| Crystal | Symmetry | Case | Functional | Remark | Largest local spin magnetic moment μ_spin [μB] | observed |
|---|---|---|---|---|---|---|
| Ga₆AlAs₄Sb₃ | Cm | neutral Sb vacancy defect (site 3 of 3), 42 atoms/cell | DFT-r2SCAN | - | 0.108 | - |
| GdMnSb2O8 | P2 | - | DFT-HSE06 | - | 6.908 | - |
| InGa₄Al₂P₇ | R3m | neutral P vacancy defect (site 1 of 7), 42 atoms/cell | DFT-r2SCAN | - | 0.099 | - |
| Mg₂CoWO₆ | R3 | - | revTPSS | - | 2.574 | - |
| AuCoO2 | R-3m | (11-20) surface, 7.2 Å film | HISS | - | 2.987 | - |
| MnBiO₄ | I4₁/amd | (110)-oriented surface, 10.2 Å thick film | DFT-HSE06 | - | 2.167 | - |
| Cs₂KCrBr₆ | Fm3̄m | - | DFT-HSE06 | - | 3.022 | - |
| Cu2V2O7 | Fdd2 | (010) surface, 15.2 Å film | r2SCAN+D3(BJ) | not the ground state | 0.686 | - |
| CrCoB | Fmmm | (110)-oriented surface, 7.1 Å thick film | DFT-r2SCAN | doubtful: differences from other cells or methods may come from unequal k-meshes, smearings or other settings | 3.012 | - |
| Tl₃CoCl₅ | I4/mcm | - | DFT-PBEsol | doubtful: it relaxed to a cell whose proportions differ from the given one's by over 8% | 2.339 | - |
| nickel selenite | Pnma | - | DFT-r2SCAN | not the ground state | 1.704 | ordered moment 2.11 μB (for Ni, 2.3 K, neutron powder diffraction) |
| post-perovskite magnesium metagermanate | - | Mo on the Ge site, 1/6 substitution | HISS | doubtful: differences from other cells or methods may come from unequal k-meshes, smearings or other settings | 1.260 | - |